HSE predicts that Mn$_{5}$Fe [Cm] (+0.8% biaxial strain in the (100) plane) has a density of states within about 0.2 eV of the Fermi level of 0.500 states/eV per atom, an energy relative to the unstrained cell of 1.810 meV/atom and a mean in-plane stress, positive in tension of 3.593 GPa.

OFR2 gives Ba$_{2}$SrScO$_{6}$ [Fm$\bar{3}$m] (at 8 GPa) a density of states within about 0.2 eV of the Fermi level of 1.317 states/eV per atom.

AM05 gives NbRhAl$_{5}$ [P4/mmm] a density of states within about 0.2 eV of the Fermi level of 0.487 states/eV per atom.

optB88-vdW predicts that Pt7Cu [Fm-3m] (+3% biaxial strain in the (001) plane) has a density of states within about 0.2 eV of the Fermi level of 1.334 states/eV per atom.

GGA-PBEsol predicts that Pt$_{4}$Pd$_{5}$ [I4/mmm] (at 6 GPa) has a density of states within about 0.2 eV of the Fermi level of 1.302 states/eV per atom.

WC predicts that WMo$_{2}$Ni$_{2}$ [I4mm] (-2.4% uniaxial strain along [001]) has a density of states within about 0.2 eV of the Fermi level of 0.346 states/eV per atom.

r²SCAN predicts that ZnTa4In5 [P4/mmm] has a density of states within about 0.2 eV of the Fermi level of 0.521 states/eV per atom.

r2SCAN+SOC gives Pt$_{2}$Ni$_{3}$Al$_{5}$ [C2/m] (+3% biaxial strain in the (001) plane, other dimensions held) a density of states within about 0.2 eV of the Fermi level of 0.396 states/eV per atom.

r²SCAN gives Rh$_{3}$Co$_{4}$Pt [Pmm2] a density of states within about 0.2 eV of the Fermi level of 0.855 states/eV per atom, a spin polarisation near the Fermi level of -36.58 % and a largest spin moment on one atom of 2.123 μB.

r²SCAN predicts that Nb3Co2PtSi3 [P3m1] has a density of states within about 0.2 eV of the Fermi level of 0.372 states/eV per atom, a spin polarisation near the Fermi level of 93.72 % and a largest spin moment on one atom of 0.930 μB.

r²SCAN predicts that γ-TiAl [P4/mmm] (+1.5% shear strain between [110] and [001]) has a density of states within about 0.2 eV of the Fermi level of 0.793 states/eV per atom, a mean Fermi velocity of 4.089 10⁵ m/s, an energy relative to the unstrained cell of 1.409 meV/atom and a shear stress of 1.870 GPa.

HSE12s gives Co2B [I4/mcm] (+1% uniaxial strain along [110]) (remark: doubtful: it relaxed to a cell whose proportions differ from the given one's by over 8%) a density of states within about 0.2 eV of the Fermi level of 0.283 states/eV per atom, a spin polarisation near the Fermi level of -54.65 %, a largest spin moment on one atom of 2.340 μB, an energy relative to the unstrained cell of 72.85 meV/atom and a uniaxial stress, positive in tension of -7.069 GPa. When unstrained Co2B (I4/mcm) is measured, the ordered moment is 0.81 μB (single crystal, for Co, magnetometry).

OFR2 gives ordered Hf$_{0.5}$Ti$_{2.5}$C$_{2}$ [P3m1] (at 12 GPa) a density of states within about 0.2 eV of the Fermi level of 0.325 states/eV per atom.

GGA-PBEsol gives RhSn2 [I4/mcm] (-1% biaxial strain in the (001) plane) a density of states within about 0.2 eV of the Fermi level of 0.400 states/eV per atom and a mean in-plane stress, positive in tension of -2.459 GPa.

WC predicts that fcc titanium has a density of states within about 0.2 eV of the Fermi level of 1.736 states/eV per atom and a mean Fermi velocity of 3.378 10⁵ m/s.

DFT-LDA predicts that MnCo$_{2}$Pd$_{5}$ [Cmmm] has a density of states within about 0.2 eV of the Fermi level of 1.071 states/eV per atom, a spin polarisation near the Fermi level of -60.61 % and a largest spin moment on one atom of 3.661 μB.